First-principles data

compound & space group & case & measured & functional & remark & ω$_{max}$(Γ) [cm-1] \\
\hline
rock-salt PbTe & Fm-3m & +2.4% uniaxial strain along [111] & unstrained PbTe (Fm-3m): highest zone-centre phonon = 31.69 cm⁻¹ (300 K, zone-centre TO phonon) & GFN1-xTB (tight binding) & without LO-TO splitting & 22 \\
PtPd$_{2}$TcO$_{6}$ & Cmmm & - & - & PET-OMat-S (machine-learned potential) & without LO-TO splitting & 608 \\
Zn$_{2}$CdS$_{2}$Te & P3m1 & - & - & DFT (PBEsol) & without LO-TO splitting & 319 \\
ordered In$_{0.5}$Ga$_{0.25}$Al$_{0.25}$Sb$_{0.75}$As$_{0.25}$ & P1, No. 1 & +2% biaxial strain in the (001) plane, other dimensions held & - & r2SCAN meta-GGA & without LO-TO splitting & 307 \\
CdZn3TeSe3 & Pm & - & - & DFT (PBEsol) & without LO-TO splitting & 216 \\
MgNiO2 & I41/amd & - & - & HSE06 hybrid DFT & not the ground state; without LO-TO splitting & 517 \\
AlGa$_{3}$PAs$_{3}$ & Pmm2 & +3% (001) biaxial strain & - & DFT (PBEsol) & without LO-TO splitting & 396 \\
TiMo3Se2Te6 & P3m1 & - & - & rVV10 & without LO-TO splitting & 298 \\
InP & Fm-3m & on the lattice of ScP & unstrained InP (zinc blende (B3), F-43m): highest zone-centre phonon = 306.9 cm⁻¹ (confocal micro-Raman) & PET-OMat-S (machine-learned potential) & without LO-TO splitting & 208 \\
SnOs$_{2}$Ti & Fm-3m & using the TiOs$_{2}$Ge cell parameters & - & PET-MAD-S 1.6 (machine-learned potential) & without LO-TO splitting & 280 \\
PtAg$_{5}$ & Pmmm & - & - & HSE06 hybrid DFT & without LO-TO splitting & 164 \\
Pb$_{2}$Li$_{2}$PSb & R3m & - & - & SevenNet-0 (machine-learned potential) & without LO-TO splitting & 225 \\
RaLi$_{2}$GeSe$_{4}$ & I-42m & - & - & DFT (PBEsol) & without LO-TO splitting & 299 \\
SnNbS$_{2}$Se$_{2}$ & P-3m1 & +1.2% (0001) biaxial strain & - & rVV10 & without LO-TO splitting & 328 \\
Y3CuAl3Sn2 & P-62m & - & - & DFT (PBEsol) & without LO-TO splitting & 301 \\
Lu$_{2}$SrS$_{2}$H$_{4}$ & I4/mmm & +1% [100] uniaxial strain, lateral dimensions fixed & - & HSE06 hybrid DFT & without LO-TO splitting & 1124 \\
Rb2AlF6 & P-3m1 & - & - & WC & without LO-TO splitting & 565 \\
α-FeBiO$_{3}$ & - & -1.5% strain applied along the [0001] axis & unstrained FeBiO3 (rhombohedral R3c): highest zone-centre phonon = 525 cm⁻¹ (bulk sample, E mode, Raman spectroscopy) & r2SCAN meta-GGA & without LO-TO splitting & 632 \\
TiRuNiAl & F-43m & on the lattice of TiFeNiAl & - & DFT (PBEsol) & without LO-TO splitting & 371 \\
CaAs$_{2}$ & P2$_{1}$/m & - & - & DFT (PBEsol) & without LO-TO splitting & 242 \\
Cu$_{3}$PS$_{4}$ & Pmn2$_{1}$ & -1% (010) biaxial strain & unstrained Cu3PS4 (Pmn21): highest zone-centre phonon = 539 cm⁻¹ (298 K, A' mode, IR and Raman) & DFT (PBEsol) & without LO-TO splitting & 498 \\
Ni$_{3}$Rh$_{2}$ & Immm & -1.5% (100) biaxial strain & - & SevenNet-l3i5 (machine-learned potential) & without LO-TO splitting & 253 \\
Al$_{2}$CoFe & Fm-3m & - & - & BEEF-vdW & without LO-TO splitting & 360 \\
CO$_{2}$ & P4$_{2}$/mnm & pressurized to 4 GPa & CO2 (alpha-CO2 (cubic), Pa-3): highest zone-centre phonon = 2344 cm⁻¹ (film, 65 K, infrared transmission spectroscopy) & SevenNet-0+D3(BJ) (machine-learned potential) & without LO-TO splitting & 2331 \\